PBE+D3(BJ) run on ordered LiZn₀.₅Cd₀.₅P (P4̄m2, no. 115) finished: computed smallest valence-to-conduction band gap at the same k-point = 0.909 eV
PET-OMAD-S (machine-learned potential) run on Mg2Zn3O5 (Imm2) finished: atomic volume = 12 Å³/atom
GGA-PBEsol run on Pb₃SeTe₂ (P3̄m1, no. 164) finished: atomic volume = 32 Å³/atom
GFN1-xTB (tight binding) run on In2PAs (I-42d) (remark: without LO-TO splitting) finished: highest-frequency Γ mode without LO–TO splitting = 336 1/cm
LDA run on chalcopyrite AgInSe₂ (I4̄2d, no. 122), -2% biaxial strain in the (001) plane (remark: without LO-TO splitting) finished: highest-frequency Γ mode without LO–TO splitting = 216 1/cm; vs experiment: unstrained AgInSe2 (I-42d): highest zone-centre phonon 219 cm⁻¹ (single crystal, polarised far-infrared reflectivity at room temperature)
r²SCAN run on Cr₄Cu₃LaO₁₂ (Immm, no. 71) finished: magnetic moment per atom = 0.0 Bohr magnetons per atom
SevenNet-l3i5 (machine-learned potential) run on AlLa₂O₆Sc (P4/mmm, no. 123) (remark: without LO-TO splitting) finished: highest-frequency Γ mode without LO–TO splitting = 725 1/cm
HSE run on Se₂V, free-standing 2D crystal, +1.6% biaxial strain in its plane (remark: not the ground state) finished: computed band gap = 0.0 eV